Task: estimate the HSE06@PBE result for BiSbS3 in C2 ((001) biaxial strain, ε = +1%).
Answer: calculated energy band gap 1.40 eV

As measured, SiO2 (P42/mnm) has an optical gap of 8.75 eV (single crystal, 290 K, optical absorption threshold).
Q: What does GGA-PBE give for stishovite (silica)?
A: The calculated energy band gap is 5.01 eV.

Q: What does mBJ give for BiAlO3 in R3m (under biaxial strain of +3% in the (0001) plane, other dimensions fixed)?
A: The calculated energy band gap is 3.90 eV.

Q: What does PBEsol0 give for MgZnSSe in P3m1 (ε_[0001] = +1.6%, uniaxial)?
A: The calculated energy band gap is 3.57 eV.

Q: What does GGA-PBEsol give for In2GaP3 in P3m1?
A: The calculated energy band gap is 0.53 eV.

When Mg0.5Zn0.5O (alloy) is measured, the band gap is 4.5 eV (film).
Task: estimate the GGA-PBE result for MgZnO2 in Cm ((010) biaxial strain, ε = +1%).
Answer: calculated energy band gap 1.81 eV

Task: estimate the HSE06@PBE result for sodium hydroxide in Pbcm ((010) biaxial strain, ε = -0.75%).
Answer: calculated energy band gap 5.29 eV

As measured, AlGa2N3 (alloy, P63mc) has a band gap of 4.09 eV (film, photoluminescence peak).
Task: estimate the PBE+D3(BJ) result for AlGa2N3 in Imm2 ((001) biaxial strain, ε = +0.5%).
Answer: calculated energy band gap 2.44 eV